| compound | space group | system | experiment | functional | result |
|---|---|---|---|---|---|
| C40 tantalum digermanide(10-10) surface | - | - | - | DFT (r2SCAN) | γ_surf 1.63 J/m^2 |
| lithium metathiogermanate | Cmc21 | - | - | DFT (r2SCAN) | magnetic moment 0.00 μB per atom |
| YTe2(1 1 2) surface | P4/nmm | - | - | r2SCAN+rVV10 | vacuum work function 4.02 eV |
| Lu2IBr5 | F222 | - | - | DD-r2SCANH with spin-orbit coupling | difference between the lowest direct and fundamental band gaps (E_dir − E_g) in DD-r2SCANH 0.00 eV |
| Sc2CaSe4 | P2/m | - | - | r2SCAN+rVV10 | mean atomic volume 25.1 Å³/atom |
| Bi2Pb3Te6 | R-3m | - | - | r2SCAN+rVV10 | mean atomic volume 34.5 Å³/atom |
| Al2GaTi | I4/mmm | - | - | r2SCAN, from the optical spectrum | intraband plasma energy ħω_p 4.59 eV |
| Hf8C2O | C2/m | - | - | r2SCAN with the coupling to phonons | r2SCAN Sommerfeld coefficient 13.02 mJ/(mol K²) |
| CoAcC2 | P41 | temperature: 600, bands: hse06, carriers: electrons, doping: 19 | - | strained cells' levels (r2SCAN, without spin-orbit coupling) | electron deformation potential 0.9 eV |
| WInFeLiO6 | P1 | - | - | r2SCAN+U | heat of formation -2.02 eV per atom |
| MgNa2Te2 | Cmc21 | - | - | r2SCAN, for one domain at 0 K | magnitude of the longitudinal piezoelectric coefficient d_33 along c 15.9 pC/N |
| GaRu2P | P21 | - | - | DFT (r2SCAN) | heat of formation -0.46 eV per atom |
| AlZn | I41md | - | - | DFT (r2SCAN) | ⟨ε_2^inter⟩ (λ = 800–2500 nm) 52.8; average 700–1350 nm optical absorption per particle volume for a small spherical nanoparticle in water 2.3 μm² per μm³; average 400–700 nm optical absorption per particle volume for a small spherical nanoparticle in water 5.0 μm² per μm³ |
| Ti2AlAsO8 | C222 | temperature: 300, mass of: Al, mass: 69.7 | - | Boltzmann equation in the hybrid HSE06, with Al's mass set to 69.7 | average lattice thermal conductivity at 300 K from the Boltzmann transport equation (HSE06, mass of one element changed) 16.42 W/(m·K); lattice thermal conductivity along the most conductive direction at 300 K from the Boltzmann transport equation (HSE06, atomic mass of one element changed) 16.99 W/(m·K); smallest eigenvalue of κ_lat (HSE06, phonon BTE, T = 300 K, one element's mass altered) 16.10 W/(m·K); κ_L,max/κ_L,min at 300 K (HSE06 phonon BTE, mass of one element altered) 1.06; mean lattice thermal conductivity κ_l at 300 K from HSE06 Boltzmann transport, with all elements monoisotopic and one assigned a different mass 16.47 W/(m·K); average phonon linewidth-to-frequency ratio at 300 K from the HSE06 Boltzmann transport equation with the mass of one element altered 1.32 % |
| magnesium nitrate | Pa-3 | - | - | hybrid DFT (HSE06) | mean atomic volume 12.2 Å³/atom |
| ReMo2W(1 1 0) surface | Fm-3m | - | - | DFT (r2SCAN) | vacuum work function 4.74 eV |
| Bi4Mg4CaBa | P-3m1 | - | - | DFT (r2SCAN) | magnetic moment 0.00 μB per atom |
| CuIn | P63/mmc | - | - | r2SCAN+rVV10 | G-modulus 18 GPa; Young modulus 51 GPa |
| antimony telluride | P-3m1 | - | Sb2Te3 (R-3m): volume = 31.24 Å³/atom (diffraction) | r2SCAN+rVV10 | mean atomic volume 33.4 Å³/atom |
| Ga3Mo2Ta7 | P42/mmc | - | - | r2SCAN, intrinsic part, bands filled at 300 K | spin Hall conductivity (r2SCAN) -900 ħ/e S/cm; SHC for spin along the spin-current direction (r2SCAN) 230 ħ/e S/cm |
| Sn7Sb2Te2 | R-3m | - | - | DFT (PBEsol) | heat of formation -0.09 eV per atom |
| AlGa3N4 | P63mc | temperature: 500 | - | DFT (r2SCAN) | lattice contribution to the c-axis thermal conductivity at 500 K from Boltzmann transport theory at the r2SCAN level 71.23 W/(m·K) |
| lutetium oxide | R-3c | - | - | G₀W₀@r2SCAN, before the exciton | calculated E_g (G0W0, no excitonic correction) 6.40 eV |
| Pd2TlSe3 | P-3m1 | - | - | hybrid DFT (HSE06) | calculated band gap 0.16 eV |